First-principles data

HSE06+BSE predicts that cubic silicon nitride (+1.8% [001]/[110] shear strain) has a refractive index at 589 nm including excitonic effects of 2.331. Experimentally, unstrained Si3N4 (amorphous) has a refractive index of 2.041 (at 496 nm). PBEsol+SOC gives monoclinic LuO₄Sr in Cm (remark: doubtful: a missing or small moment may come from starting with too little spin, or none) an average DOS within approximately ±0.2 eV of the Fermi level of 0.995 states/eV per atom. GGA-PBEsol gives tetragonal NiPRh in P4/nmm an average DOS within approximately ±0.2 eV of the Fermi level of 0.135 states/eV per atom, an unscreened plasma energy averaged over polarisation directions of 3.230 eV, a Drude plasma frequency for light polarized in the basal plane of 3.345 eV, a c-axis Drude plasma frequency of 2.987 eV, a product of resistivity and electron mean free path, averaged over directions of 30.14 10⁻¹⁶ Ω m² and a basal-plane ρλ of 27.66 10⁻¹⁶ Ω m². MACE-MPA-0 (machine-learned potential) predicts that cubic CuNi₄W in F4̄3m has a G_H of 108.9 GPa, an E_Hill of 286.6 GPa, an elastic stiffness constant C11 of 368.6 GPa, an elastic stiffness constant C12 of 205.2 GPa, an elastic stiffness constant C44 of 131.9 GPa and a Poisson's ratio (Voigt–Reuss–Hill average) of 0.316. r²SCAN predicts that trigonal C₄Mo₂SiTa in P3m1 has a ΔE_f of 0.14 eV/atom. mBEEF predicts that tetragonal HfN₆NbTi₄ in P4/mmm (remark: doubtful: it includes the strain energy of another functional's geometry) has a ΔE_f of -1.67 eV/atom. modified Tersoff (force field) gives hexagonal diamond silicon (ε_biax = -1.5% in the (101̄0) plane) a V/N of 19.6 A^3/atom. Measurements on unstrained Si (Fd-3m) find a volume of 20.02 Å³/atom (diffraction). HSEsol gives Pd3Se2 in R32 (at 10 GPa) an average DOS within approximately ±0.2 eV of the Fermi level of 0.259 states/eV per atom. GGA-PBEsol predicts that wolframite indium tantalate in P2/c (+0.5% strain applied along the [010] axis) has a strain energy E_s of 0.147 meV atom⁻¹ and a stress along the uniaxial loading direction (positive for tension) of 0.783 GPa. HSE predicts that Ta2NbMoC3 in R3m has a ΔE_f of -0.49 eV/atom. GGA-PBEsol gives trigonal Ge₃Si in P3m1 (ε_biax = -1% in the (0001) plane) a V/N of 21.6 A^3/atom. PET-OMAD-S (machine-learned potential) predicts that cubic GeTi in P2₁3 has a ΔE_f of -0.57 eV/atom.